Ca2AsP5 in Cm, No. 8 | PET-OMAD-S (machine-learned potential) | VRH shear modulus G: 22.46 GPa | VRH Young's modulus: 58.76 GPa | frequency of the highest optical mode at Γ in the computed cell: 431.7 cm-1 | mixing enthalpy with respect to C2/m CaAs3 and C2/m CaP3: 19.80 meV/atom | Voigt-Reuss-Hill Poisson ratio ν_VRH: 0.308 | polycrystalline P-wave velocity: 4.989 km/s
Na3TlTe3 in Pm-3m, No. 221 | DFT (r2SCAN) | VRH shear modulus G: 6.61 GPa | VRH Young's modulus: 18.16 GPa | single-crystal elastic constant C11: 50.01 GPa | single-crystal elastic constant C12: 10.68 GPa | single-crystal elastic constant C44: 2.51 GPa
ZrTa4C5 in Immm, No. 71 | MACE-MPA-0 (machine-learned potential) | VRH shear modulus G: 217.8 GPa | VRH Young's modulus: 543.7 GPa; vs measured: Ta0.8Zr0.2C (alloy, Fm-3m): Young's modulus = 520 GPa (nanoindentation); ZrTa4C5 (Fm-3m): shear modulus = 178 GPa (298 K, about 91% dense)
SnSi6C7 in R3m | PET-OMat-S (machine-learned potential) | VRH shear modulus G: 157.1 GPa | VRH Young's modulus: 367.9 GPa | single-crystal elastic constant C11: 406.8 GPa | single-crystal elastic constant C12: 87.42 GPa | single-crystal elastic constant C13: 52.08 GPa | single-crystal elastic constant C33: 481.3 GPa